DFT results

| compound | space group | functional | remark | result | experimental value |
|---|---|---|---|---|---|
| alpha-ThSi2-type lanthanum disilicide | I41/amd, #141 | optB88-vdW | - | enthalpy of formation -0.63 eV per atom | formation enthalpy = -183 kJ/mol (298 K) |
| Cs2In2Te6O16 | P-1, #2 | r2SCAN0 | - | computed electronic band gap 5.47 eV | - |
| trigonal dilithium hexafluorozirconate | - | r2SCAN0 | - | computed minimum vertical gap between the valence and conduction bands 10.54 eV | - |
| neodymium orthovanadate | I41/amd, #141 | B3LYP | 4f levels left out | computed electronic band gap 4.81 eV | optical gap = 3.72 eV (at room temperature, by reflectance and optical absorption, on a single crystal) |